Computed values

- Pd2AuTe6 (P-31m, #162): DFT (LDA) volume 23.7 Å³ per atom
- BaIr (Pnma, #62): DFT (PBEsol) volume 29.8 Å³ per atom
- AmOBr (P4/nmm, #129): rev-vdW-DF2 volume 20.2 Å³ per atom [lab value: volume 20.20 Å³/atom (diffraction)]
- PbGe3Se2Te2 (Fmm2): PET-OMat-S (machine-learned potential) volume 29.1 Å³ per atom
- Sc5SiSe4S (C2/m, #12), (001) biaxial strain, ε = -1%: DFT (PBEsol) volume 20.5 Å³ per atom
- Sc2Zr6SO (Fm-3m, #225): DFT (r2SCAN) volume 21.0 Å³ per atom
- Pt3TiTeSe7 (Cm, #8), (001) biaxial strain, ε = +1.6%: rev-vdW-DF2 volume 22.6 Å³ per atom
- PrAg7O12 (Im-3, #204), +0.75% strain applied along the [110] axis: SevenNet-l3i5 (machine-learned potential) volume 12.8 Å³ per atom